[DFT (r2SCAN)] half-Heusler TbNiSb (remark: 4f levels left out): computed least direct gap = 1.34 eV
[DFT (r2SCAN)] Gd3CoNi intermetallic (space group C2/m): magnetic moment = 4.47 μB/atom [observed: net moment = 4.42 μB/atom (in a field of 70 kOe, at 5 K, by magnetisation measurements, on a polycrystal)]
[VASP (RPBE)] Pd(111) at 200 °C with a lattice strain of −2%: d-band centre = -1.61 eV, lowest exchange energy with the second layer = 0.00 eV, M-CO stretch of atop CO = 442 cm⁻¹, desorption temperature = 486 K
[DFT (r2SCAN)] PdPb2 (space group I4/mcm): volume = 23.7 Å³/atom [observed: volume = 22.95 Å³/atom (diffraction)]
[RPBE] LaPdAl2 intermetallic (space group Cmcm), (010) slab (remark: on (010), nearest to Al): barrier to splitting adsorbed N2 in RPBE = 0.44 eV, energy of N2's fragments side by side in RPBE = -2.74 eV
[DFT-PBE] TiRe (B2) phase at Re richness 0.2: mean surface energy = 1.64 J/m², mean surface stress = 0.0501 N/m
[rev-vdW-DF2] TiTeSe (space group P3m1): density = 5.69 g/cm³, energy above competing phases = 11 meV/atom, states at Fermi level = 0.46 per eV per atom [observed: TiTeSe (CdI2 type, P-3m1): density = 5.79 g/cm³ (X-ray diffraction)]
[DFT (r2SCAN)] niobium iron nickel silicide (Nb2FeNiSi2) (space group I-42d): formation energy = -0.53 eV/atom